formula	space group	system	method	remark	result	experimental value
Zr$_{4}$C$_{3}$N	Pm$\bar{3}$m	-	DFT-PBEsol	-	density of states within about 0.2 eV of the Fermi level 0.205 states/eV per atom	-
B2 AgCl	-	-	DFT-PBE	-	highest zone-centre vibration of the computed cell 43.30 cm⁻¹; energy relative to the rocksalt structure 139.6 meV/atom	-
α-HfNBr	-	at 4 GPa	PBE+D3(BJ)	-	lowest optical phonon at the zone centre (negative if imaginary) 53.20 cm⁻¹; mean electronic relative permittivity 5.922	-
1T-SnSe$_{2}$	-	-1.5% uniaxial strain along [1-100]	PET-OMat-S+D3(BJ) (machine-learned potential)	-	lowest optical phonon at the zone centre (negative if imaginary) 119.1 cm⁻¹	-
AgCoAl	I4mm	-	DFT-r2SCAN	without LO-TO splitting	top optical phonon 317 cm-1	-
zinc-blende NbN	-	-	DFT-r2SCAN	-	density of states within about 0.2 eV of the Fermi level 0.701 states/eV per atom; mean Fermi velocity 3.806 10⁵ m/s; energy relative to the P63/mmc (form 1) structure 229.9 meV/atom	-
LuScSi2O7	C2	-	LAK	-	calculated smallest direct gap 5.368 eV	-
Sb3Al3P5As	Pmm2	-	DFT-r2SCAN	doubtful: it includes the strain energy of another functional's geometry	energy of formation -0.03 eV/atom	-
CaMnIrP$_{2}$	I$\bar{4}$m2	-	DFT-PBEsol	-	density 7.660 g/cm³; mean distance to the nearest neighbour 2.450 Å; lattice constant a 3.963 Å; lattice constant c 9.640 Å; mean distance from the Ir site to its 4 nearest neighbours 2.295 Å	-
ordered Zr$_{0.5}$Hf$_{0.5}$O$_{2}$	I$\bar{4}$m2	-	MACE-MPA-0+D3(BJ) (machine-learned potential)	without LO-TO splitting	top optical phonon 569 cm-1	-
AlVGe$_{2}$	R3m	-	PET-MAD-S 1.6 (machine-learned potential)	without LO-TO splitting	top optical phonon 323 cm-1	-
Y$_{4}$GaAlAs$_{6}$	P3m1	-	MACE-MPA-0 (machine-learned potential)	-	volume 30.6 Å³/atom	-
Cd$_{6}$TeS$_{3}$Se$_{2}$	Cm	+0.5% biaxial strain in the (001) plane	DFT-r2SCAN	-	volume 28.1 Å³/atom	-
WMo3	P2/m	-	DFT-PBE	-	density of states within about 0.4 eV of the Fermi level 0.611 states/eV per atom	-
RuNiAl$_{4}$	R$\bar{3}$m	-	vdW-DF-cx	doubtful: it includes the strain energy of another functional's geometry	energy of formation -0.35 eV/atom	-
ordered Ba0.5Sr0.5HfO3	Pmm2	biaxial ε_∥ = +1%, (100) plane	PBE+rVV10L	doubtful	hole mass (harmonic mean over directions) 1.252 m_e	-
BaSrRuO$_{4}$	I4mm	-1.5% biaxial strain in the (001) plane	DFT-PBEsol	-	density of states within about 0.2 eV of the Fermi level 0.465 states/eV per atom; energy relative to the unstrained cell 6.940 meV/atom; mean in-plane stress, positive in tension -5.243 GPa	-
Ni2Mo	P63/mmc	-	DFT-PBE	-	mean distance to the nearest neighbour 2.459 Å; lattice constant a 4.693 Å; lattice constant c 7.721 Å; mean distance from the Ni site to its 6 nearest neighbours 2.358 Å	-
AlB$_{3}$P$_{4}$	P$\bar{4}$3m	-	GFN1-xTB (tight binding)	-	bulk modulus 124 GPa	-
PbCl2-type SnCl$_{2}$	-	-	DFT (LDA)	-	calculated band gap 2.92 eV	band gap = 3.9 eV (300 K, diffuse reflectance)
ordered TiSi$_{0.625}$Ge$_{0.375}$	Cm	-	DFT-PBE	-	shortest distance from Ti to its first shell of neighbours 2.511 Å; longest distance from Ti to its first shell of neighbours 3.303 Å	-
AlPO$_{4}$	I$\bar{4}$	-	DFT (LDA)	-	volume 14.9 Å³/atom	volume = 12.94 Å³/atom (diffraction)
VCu$_{2}$Ge	P4/mmm	-	DFT-PBE	-	energy of formation -0.06 eV/atom	-
rutile SnO$_{2}$	-	started as Pnnm	DFT-PBEsol	-	energy relative to the rutile structure 0.000 meV/atom	-
Mg6S3Te2Se	P31m	+1% biaxial strain in the (0001) plane	DFT-PBE	-	strain normal to the (0001) plane -0.910 %	-
MoSn2	P6222	+1.6% biaxial strain in the (0001) plane	DFT-PBE	-	energy relative to the unstrained cell 6.739 meV/atom; mean in-plane stress, positive in tension 3.275 GPa	-
GaP	R$\bar{3}$m	-1.5% biaxial strain in the (0001) plane	DFT (LDA)	-	volume 19.6 Å³/atom	unstrained GaP (F-43m): volume = 20.24 Å³/atom (diffraction)
zinc-blende MgSe	F-43m	-	AM05	-	volume 27.0 Å³/atom	-
wurtzite ZnS	-	-1.2% uniaxial strain along [11-20]	DFT-PBEsol	-	hole mass (harmonic mean over directions) 0.427 m_e; energy relative to the unstrained cell 0.884 meV/atom; uniaxial stress, positive in tension -1.140 GPa	unstrained ZnS (P63mc): hole mass = 0.49 m_e (in the basal plane, top)
Ge$_{4}$Si$_{3}$C	Cm	-3.6% biaxial strain in the (001) plane, other dimensions held	DFT-r2SCAN	-	mean distance to the nearest neighbour 2.133 Å; shortest distance from Si to its first shell of neighbours 1.921 Å; longest distance from Si to its first shell of neighbours 2.356 Å	-
ZrWSi$_{2}$	Pmmm	at 3 GPa	r2SCAN+rVV10	-	volume 15.6 Å³/atom	-
Ti$_{2}$N$_{2}$O	Cc	-2.4% biaxial strain in the (001) plane	DFT-PBE	doubtful	mean electron mass 1.64 m_e	-